Calculated properties

When tetragonal Ta2Rh3 in #139 is calculated with PBEsol, the crystal density is 14.46 g/cm^3, the avg. NN distance r_NN is 2.643 angstrom, the lattice parameter along the a axis is 3.282 angstrom, the unit cell dimension c is 14.30 angstrom and the average Ta-site bond length (14 nearest neighbors) is 2.910 angstrom.
When Cd2Hg3ZnS6 in Cm (at 2 GPa) is calculated with rVV10, the calculated E_g is 0.16 eV.
We ran HSE06 on rhombohedral MgHg2Zn2Te5 in #160 (R3m chemical order, 36% hetero-pairs) (remark: doubtful: it includes the strain energy of another functional's geometry) and found that its energy measured from that of the R3m ordering with an unlike-pair fraction of 43% is -0.669 meV/atom.
When orthorhombic CrTiBr5 in #71 is calculated with HSE06 (remark: doubtful: it includes the strain energy of another functional's geometry), the formation energy from the elements is -1.17 eV per atom.
We ran PET-OMat-S (machine-learned potential) on tetragonal CoPd2 in #139 and found that its min. optical phonon freq. at Γ (imag. as negative) is 120.9 1/cm.
We ran HSE06 on PbCd3SeTe3 in Pmm2 (remark: doubtful) and found that its harmonic mean of the directional hole effective masses is 0.889 mₑ.
We ran HSE12 on orthorhombic Rh5CoAl6 in #65 and found that its calculated E_g is 0.00 eV.
When tetragonal tin selenide in #87 (biaxial ε_∥ = -1.6%, (001) plane) is calculated with HSE06, the V/N is 33.6 Å³ per atom. When unstrained SnSe (Fm-3m) is measured, the volume is 27.27 Å³/atom (diffraction).
When monoclinic CuBiO2 in #11 is calculated with WC (remark: doubtful: it includes the strain energy of another functional's geometry), the formation energy from the elements is -0.90 eV per atom.
We ran PBEsol on rhombohedral La2Rh3Zn in #166 and found that its bulk modulus B is 127 GPa.
When GdPd3B in Pm-3m is calculated with MACE-MPA-0 (machine-learned potential), the V/N is 16.2 Å³ per atom. Measurements on GdPd3B (Pm-3m) find a volume of 14.25 Å³/atom (diffraction).
We ran PBEsol on tetragonal Sr3MgZr4O12 in #111 and found that its V/N is 13.3 Å³ per atom.